Calculated properties

r2SCAN+D3(BJ) gives neutral lithium at an interstitial site in ordered AlP0.5As0.5 (space group R3m) (28-site supercell, all Δμ = 0 relative to the elemental phases) (remark: doubtful: it includes the strain energy of another functional's geometry) a defect formation energy of 0.41 eV.
DFT-PBEsol predicts that a (1 0 0)-oriented surface of PbSn4 (space group I-4m2) (slab thickness = 4.7 Å) (remark: doubtful) has a DOS within ~0.2 eV of E_F of 0.451 states/eV per atom.
DFT (LDA) predicts that a (1 1 0)-oriented surface of B4CoMn (space group Pmm2) (slab thickness = 7.1 Å) has a DOS within ~0.2 eV of E_F of 0.431 states/eV per atom.
DFT-PBE gives a (0 0 1)-oriented surface of tetragonal tungsten disilicide (space group I4/mmm) (slab thickness = 15.6 Å) a DOS within ~0.2 eV of E_F of 0.369 states/eV per atom.
DFT (LDA) gives hcp Rh (space group P63/mmc) a mean atomic volume of 13.3 Å^3/atom. Experimentally, Rh (Fm-3m) has a volume of 13.75 Å³/atom (diffraction).
r2SCAN+rVV10 predicts that a (0 0 1)-oriented surface of Hf2N3Nb (space group Cmcm) (slab thickness = 6.7 Å) has a DOS within ~0.2 eV of E_F of 0.413 states/eV per atom.
DFT-PBEsol predicts that shandite-type Ni3S2Sn2 (space group R-3m) has a lattice parameter a of 5.421 angstrom, a unit cell dimension c of 13.04 angstrom, a crystal density of 7.172 g/cm3, a mean distance to the closest neighbouring atom of 2.315 angstrom and a Ni–neighbour distance averaged over the 2 closest atoms of 2.164 angstrom. As measured, Ni3S2Sn2 (R-3m) has a = 5.465, c = 13.196 Å (powder X-ray diffraction) and a density of 6.97 g/cm³ (rhombohedral, calculated from X-ray cell).
DFT-PBEsol predicts that a (10-10)-oriented surface of Ga2InO6Sc (space group P-3m1) (slab thickness = 5.7 Å) has a calculated minimum direct energy gap of 2.188 eV.
DFT-PBEsol predicts that a (1 0 0)-oriented surface of orthorhombic magnesium germanium nitride (slab thickness = 11.0 Å) has an ionisation energy of 4.89 eV.
DFT-HSE06 gives the neutral germanium vacancy in a sheet of GeSb2Se2Te2 (28-atom host supercell) (remark: doubtful) a conduction band minimum below the vacuum level of 5.27 eV.
DFT-PBE predicts that BaSrTiSnO6 (space group I-4) has a crystal density of 6.010 g/cm3, a mean distance to the closest neighbouring atom of 2.154 angstrom, a lattice parameter a of 5.746 angstrom, a unit cell dimension c of 8.158 angstrom, a Sr–neighbour distance averaged over the 12 closest atoms of 2.878 angstrom and a Ba–neighbour distance averaged over the 12 closest atoms of 2.880 angstrom.
DFT-PBE predicts that a (0 0 1)-oriented surface of cubic stannic oxide (space group Pa-3) (slab thickness = 10.3 Å) has a surface energy γ of 1.38 J/m².
DFT-PBEsol gives the (11-20) surface of KInS2 (space group R-3m) (7.8 Å film) an ionisation energy of 5.28 eV.
DFT-PBE gives Cs4RbCa2As3 (space group I4/mmm) a shear modulus (VRH average) of 10.03 GPa, an aggregate Young's modulus Y (VRH) of 25.18 GPa, a stiffness matrix element C11 of 31.67 GPa, a stiffness matrix element C12 of 14.04 GPa, a stiffness matrix element C13 of 8.19 GPa and a stiffness matrix element C33 of 30.62 GPa.
DFT-r2SCAN predicts that a (10-10)-oriented surface of lithium-intercalated graphite (C6Li) (slab thickness = 3.7 Å) has a work function Φ of 6.46 eV.
PET-OMat-S (machine-learned potential) gives N4NbTi3 (space group I4/mmm) a shear modulus (VRH average) of 147.9 GPa, an aggregate Young's modulus Y (VRH) of 376.4 GPa, a stiffness matrix element C11 of 543.6 GPa, a stiffness matrix element C12 of 142.7 GPa, a stiffness matrix element C13 of 140.2 GPa and a stiffness matrix element C33 of 550.6 GPa.